Calculated properties

According to DFT (r2SCAN), cubic Ti3GaC (Pm-3m) has a mean atomic volume of 14.2 Å^3/atom.
Experiment gives La2Mn3Cu9As7 (P-6) a volume of 16.37 Å³/atom (173 K, diffraction). According to DFT (r2SCAN), La2Mn3Cu9As7 (P-6) has a mean atomic volume of 17.4 Å^3/atom.